Calculated properties

According to r²SCAN, the hcp Ru (41-54) twin boundary has a minimum Ru-Ru internuclear distance of 2.32 angstrom. At the r2SCAN with a full core hole level, an O atom (neighbours In at 2.05 Å (which has 5 O), In at 2.07 Å (5 O), In at 2.14 Å (4 O); 2.44 Å from the defect) at an O vacancy (charge 0; the missing O was bonded to 4 In; nearest metals In at 1.6 Å, In at 2.0 Å, In at 2.2 Å, In at 2.6 Å and Ga at 3.7 Å) in amorphous In-Ga-Zn oxide (In:Ga:Zn = 4:1:1) (remark: such values missed their lab check; a learned potential made the glass; it may ionize in a larger cell) shows a shift in the O K-edge absorption threshold with respect to the same atom without the defect of -0.17 eV and a change in oxygen K-edge X-ray absorption centroid energy from that of the same atom without the defect of -0.19 eV. According to ωB97M-V//ωB97X-D3(BJ), the gas-phase dissociation InFCl2⁻ → InFCl⁻ + Cl (remark: not checked against measurements) has a reaction energy for dissociation at 0 K of 2.84 eV. At the r2SCAN ΔSCF on r2SCAN+rVV10 geometries level, a surface Zr atom (bonded to 6 O, and to S of the adsorbate; 1.2 Å below the adsorbate-free surface's top heavy atom) beside reacted MeSH (split into CH3S (on Zr) and H (on O)) on hydroxylated monoclinic ZrO2(-111), with 4.5 bridging OH per nm² (coverage 0.75 per nm²) (remark: its lab check passed, but had no case like this; other products may be lower; less sure for a transition metal in a compound) shows a Zr 3d5/2 binding energy shift relative to the substrate peak of -0.07 eV, an initial-state component of the Zr 3d5/2 binding energy shift with respect to the substrate line of 0.01 eV and a ΔBE_final(Zr 3d5/2) vs. substrate peak of -0.08 eV. According to LAK on r2SCAN geometries, an O atom (bonded to 2 Ga and 1 Zn; 2.86 Å from the defect) at an O vacancy (charge +2; the missing O was bonded to 1 Ga and 3 Zn; nearest metals Ga at 2.1 Å, Zn at 2.2 Å, Zn at 2.4 Å, Zn at 3.1 Å and Zn at 3.1 Å) in amorphous Ga-Zn mixed oxide with a molar Ga-to-Zn ratio of 1:2 (remark: such values missed their lab check; a learned potential made the glass) has a ¹⁷O quadrupole coupling C_Q (eQV_zz/h) of 5.25 MHz. At the r2SCAN+rVV10//rev-vdW-DF2 level, the reaction RhCp(CO)2* + O* → Rh(cyclo[CCHCHCHCH])(CO)2* + OH* on Rh(111) precovered with 10.2 O per nm² (lateral cell area: 1.57 nm²) (remark: the same calculation in rev-vdW-DF2 missed its lab check on clean surfaces' barriers; the slab's lower magnetic state isn't used; the clean surface's cell may differ in width; it binds differently on the clean surface) shows a transition-state destabilization relative to the clean surface, both energies referenced to the gas (positive = less stable) of 2.20 eV. According to LAK on r2SCAN geometries, a Ga atom (bonded to 4 O; 2.68 Å from the defect) at an O vacancy holding two H (charge +2; as one H on metal and a hydroxyl; the missing O was bonded to 4 In; nearest metals In at 2.0 Å, In at 2.2 Å, In at 2.3 Å, In at 2.5 Å and Ga at 3.5 Å) in a-InGaZnO (In:Ga:Zn = 3:1:2) (remark: such values missed their lab check; a learned potential made the glass; includes a lasting rearrangement of the glass) has a C_Q(⁷¹Ga) of -14.7 MHz. According to PBEsol, the (103)[010] STGB in β-Sn (remark: not checked against measurements; the cut leaves faces that lie above the crystal's plain ones; may depend on the cell's size) has a work of separation into two free surfaces of 0.84 J/m². At the r2SCAN + Boltzmann transport with a constant mean free path level, hexagonal MoNiP2 (space group #194) (cell and coordinates from the r²SCAN meta-GGA) (remark: not checked against measurements) shows a Δρ_⊥/ρ_0 (orbital, averaged over three axes, Bλ = 100 T·nm) of 1.2 %, a Δρ_⊥/ρ_0 (orbital, averaged over three axes, Bλ = 1000 T·nm) of 56 %, a relative resistivity change from orbital motion in a longitudinal magnetic field, averaged over three axes at Bℓ = 100 T nm of 0.57 % and a relative resistivity change from orbital motion in a longitudinal magnetic field, averaged over three axes at Bℓ = 1000 T nm of 12 %. At the PBEsol level, the (211) twin boundary in θ-CuAl2 (remark: not checked against measurements) shows a work of separation into two free surfaces of 2.37 J/m². According to HSE06, W on In's site next to a vacancy of In in InGaZnO4 (space group P2/m) (Ga and Zn ordered in rows, charge +2, spin 1, on the In site with 6 O at a mean 2.19 Å and the In site with 6 O at a mean 2.19 Å, about C2 symmetry, nucleus: W with 6 O at 1.80 to 2.07 Å, part of the defect, 5.2 Å from the atom with the most spin) (remark: transition-metal guests' couplings missed their lab check; the PAW potential made test molecules' isotropic parts too large; the isotropic part lacks core polarization; in a test radical the isotropic part was over 25% off the all-electron value) has a principal ¹⁸³W hyperfine coupling constant (smallest in magnitude) of 0.00 MHz, a principal ¹⁸³W hyperfine coupling constant (second largest in magnitude) of -0.02 MHz and a largest-magnitude ¹⁸³W HFC principal component of 0.03 MHz. At the r2SCAN on HSE06 geometries level, Rh on Si's site in diamond cubic Si (space group Fd-3m) (charge 0, spin 1/2, about C3v symmetry, nucleus: Si with 1 Rh at 2.34 Å and 3 Si at 2.34 Å, with the most spin) (remark: sensitive to the k-mesh; the isotropic part lacks core polarization) shows a ²⁹Si a_iso of -80.6 MHz and an axial spin-dipolar term b of the ²⁹Si A-tensor (A∥ = a_iso + 2b) of -26.7 MHz. At the r²SCAN level, a Zn atom (bonded to 3 O; to 4 O without the defect; 1.61 Å from the defect) at an O vacancy (charge 0; the missing O was bonded to 1 In and 3 Zn; nearest metals Zn at 1.6 Å, Zn at 1.8 Å, In at 1.9 Å, Zn at 3.1 Å and Zn at 3.2 Å) in amorphous In-Zn oxide (In:Zn = 1:3) (remark: not checked against measurements; a learned potential made the glass; it may ionize in a larger cell; with the core hole its sign may differ) shows a Zn 1s XPS binding energy shift (initial-state approximation) referenced to the mean of all Zn sites in the defect-free film of 1.00 eV and an initial-state Zn 1s core-level binding energy shift relative to the same atom in the defect-free structure of 0.72 eV. At the PBEsol on r2SCAN+rVV10 geometries level, a ferroelectric o-phase (Pca21) ZrO2 (001) layer between two grounded Mo (110) contacts (6 cation layers in the film, Mo (bcc, Im-3m) strained to the film's in-plane lattice, sharp-interface monodomain model, P defined with respect to cubic fluorite) (remark: the same calculation in r2SCAN+rVV10 missed its lab check; the film is so thin that its interfaces distort its middle; includes any change in the interface's bonding) shows a ΔΦ_B for electrons (P away from electrode − P toward electrode) of 0.10 eV. At the r²SCAN level, the basal Shockley partial with an angle of 90° between its Burgers vector and line direction in hexagonal ZnO (space group #186) (Burgers vector 1/3⟨1-100⟩, line along ⟨11-20⟩, glide plane (0001), core structure: glide set, unreconstructed, dipole array with cores 15 Å apart) (remark: not checked against measurements) shows a coefficient of ln(R/r_c) in the elastic energy per unit length of 0.120 eV/Å and an excess volume per unit length, mean of the O and Zn cores of 0.4 Å³/Å. At the r²SCAN level, Tc on Hf's site in monoclinic HfO2 (space group P21/c) (net spin 0 μB at charge -3 and 1 μB at charge -4, in a metastable form at charge -3) (remark: one charge is never the lowest (negative U); a lower electronic state was found; the host also self-traps holes; such energies were too low in their lab check) shows a vertical PL energy, valence band hole captured by the defect at q = -4 of 2.16 eV and an E_opt (vertical), hole photoionization to the valence band from charge -3 of 4.10 eV. At the PBE0-D3(BJ)/SMD//B3LYP-D4 with no outer waters level, the aqueous conversion of [Ti(OH)4(H2O)]⁻ (trigonal bipyramidal, doublet) to [Ti(OH)4]⁻ (tetrahedral, doublet) (balanced by liquid water) (remark: not checked against measurements) shows a standard ΔG at 25 °C of -3.3 kJ/mol. At the PBE0-D3(BJ)//ωB97X-D3(BJ) level, the YBr2⁺ + Br + 2e⁻ channel in electron ionization of gaseous YBr3 (remark: not checked against measurements) shows a 0 K thermochemical limit for the reaction of 11.13 eV. According to HSE06, the germanium monovacancy (V_Ge) in argutite (GeO2) (q = -4) (remark: a lower structure may have been missed; this charge state may not be the stable one) has a d(vac–O) for the 6 O atoms closest to the vacancy of 2.00 angstrom. Experimentally, Al3Nb (I4/mmm) has a = 3.845, c = 8.601 Å (diffraction). At the RPBE level, D022 Al3Nb (space group #139) (D0₂₂ phase) shows a lattice parameter a of 3.8758 angstrom and a c of 8.6829 angstrom. According to harmonic transition-state theory on RPBE//rev-vdW-DF2, fluorine transfer from adsorbed TaNF3 to the N-terminated ε-TaN(10-11) surface to form adsorbed TaNF2 has a log10(k_1/s⁻¹), forward step, T = 200 °C of 10.5, a log10(k_1/s⁻¹), forward step, T = 300 °C of 10.9, a log10(k_1/s⁻¹), forward step, T = 400 °C of 11.2 and a lg(k_rev/s⁻¹) at 300 °C, site-normalised, unit coverages of 4.7. At the scalar-relativistic Hartree-Fock level, the isolated neutral S–S diatomic system (lowest unrestricted SCF solution located) (remark: unlike r2SCAN's) shows a number of excess majority-spin electrons at a distance of 0.15 Å of 2, a number of excess majority-spin electrons at a distance of 0.4 Å of 2, a number of excess majority-spin electrons at a distance of 0.45 Å of 2, a number of excess majority-spin electrons at a distance of 0.5 Å of 2, a number of excess majority-spin electrons at a distance of 0.6 Å of 2 and a number of excess majority-spin electrons at a distance of 0.7 Å of 2. According to PBE0-D4//rev-vdW-DF2, solid Ga2Br6 (molecular crystal, space group P21/c, 2 formula units per primitive cell) (remark: the same calculation in rev-vdW-DF2 missed its lab check on differences between like compounds; melting and decomposition are ignored; a very soft mode may overstate the entropy and pressure) has a log10 VP (Pa, 25 °C) of -3.8, a log10 VP (Pa, 50 °C) of -2.3, a log10 VP (Pa, 100 °C) of -0.1, a log10 VP (Pa, 150 °C) of 1.7 and a solid–vapour equilibrium temperature at 1 Torr of 437 K. According to RPBE ΔSCF on r2SCAN+rVV10 geometries, an O atom (in C2F3O; bonded to C, and to Si of the surface) of reacted CF3COOH (split into OH (on Si) and C2F3O (on Ni and Si)) on clean NiSi(010) (Pnma setting, b the shortest axis) (θ = 0.89 nm⁻²) (remark: not checked against measurements; the thin slab distorts; the surface is metastable, as it has a lower form; other products may be lower) has an O 1s binding energy shift relative to O bonded to C in gas-phase CF3COOH (work function of the adsorbate-free surface added) of -3.46 eV.